DFT results

The (110) surface of Fe2CoPd (P4/mmm) (3.8 Å film) was studied in DFT (PBEsol), where its total magnetic moment per atom equals 2.00 μB/atom.
Within DFT (PBEsol), the (11-20) surface of SrCaO2 (P-6m2) (3.4 Å film) is found to have an ionization potential of 1.79 eV.
NiCdO2 (R-3m) was studied in DFT (PBEsol), where its largest on-site spin moment equals 1.499 μB.
ilmenite-type zinc tin trioxide was studied in DFT-LDA (remark: doubtful: it includes the strain energy of another functional's geometry), where its formation energy per atom equals -1.88 eV atom⁻¹.
Within r2SCAN+D3(BJ), a Sb-on-Sn substitution (Sb_Sn) (next to 2 S and 4 Se) in ordered SnS0.5Se1.5 (Pc) (dopant: Sb, 12.5%) is found to have a cell parameter a of 6.150 Å, a cell length b of 7.581 Å, a length of lattice vector c of 6.561 Å, a ⟨d⟩ from the doped site to its 6 NNs of 2.715 Å and a lattice volume change on a per-atom basis of -0.042 %.
Within WC, CdSbS2Br(010) (C2/m) (d_slab = 7.8 Å) is found to have an ionization potential of 6.08 eV.
rhombohedral lanthanum aluminium oxide (R-3c) was studied in PBE0, where its theoretical electronic band gap equals 6.26 eV. Measurements on it find a band gap of 5.6 eV (single crystal, optical measurement).
Within revPBE+D3(BJ), a two-dimensional structure of Ge4H (Cl substituted for the outermost H atoms) is found to have a CBM depth below vacuum of 5.78 eV.
Co3Pd (Imm2) was studied in SevenNet-l3i5 (machine-learned potential), where its VRH shear modulus G equals 58.87 GPa, its VRH Young's modulus equals 159.0 GPa, its ν (Hill average) equals 0.350, its polycrystalline longitudinal sound velocity equals 5.169 km s⁻¹, its S-wave velocity of the polycrystalline material equals 2.482 km s⁻¹ and its Debye temperature from elastic wave velocities equals 359.9 K.
Within r2SCAN meta-GGA, Ir3V (I4/mmm) is found to have a density of states within about 0.4 eV of the Fermi energy of 0.727 states/eV per atom.
Within PW91, the (110) surface of bcc Fe (Im-3m) (10.0 Å film) is found to have a total magnetic moment per atom of 2.32 μB/atom.
quartz-type germanium(IV) oxide(0001) (d_slab = 5.8 Å) was studied in DFT (PBE), where its average nearest-neighbor distance ⟨d_NN⟩ equals 1.712 Å, its film thickness t from the outermost nuclear positions equals 5.104 Å and its minimum interatomic distance equals 1.640 Å.
Within DFT (PBE), a Pb-on-Ga substitution (Pb_Ga) in CuPt-type In0.5Ga0.5P (+1.5% biaxial strain in the (0001) plane (cubic {111}), 25% Pb substitution) is found to have a cell parameter a of 4.114 Å, a length of lattice vector c of 20.12 Å, a ⟨d⟩ from the doped site to its 4 NNs of 2.685 Å and a lattice volume change on a per-atom basis of 1.707 %.
Tl3NSe2S (Cm) was studied in DFT (PBE), where its crystallographic density D_x equals 7.064 g/cm³, its average nearest-neighbor distance ⟨d_NN⟩ equals 2.356 Å, its cell parameter a equals 7.680 Å, its cell length b equals 9.689 Å, its length of lattice vector c equals 6.013 Å and its angle β between the conventional lattice vectors a and c equals 120.8 degrees.
Al4Li5 (P-3m1) was studied in DFT (PBEsol), where its incompressibility equals 44 GPa.
Within DFT (PBEsol), B2NP(11-20) (R3m) (d_slab = 7.3 Å) is found to have an ionization potential of 5.07 eV.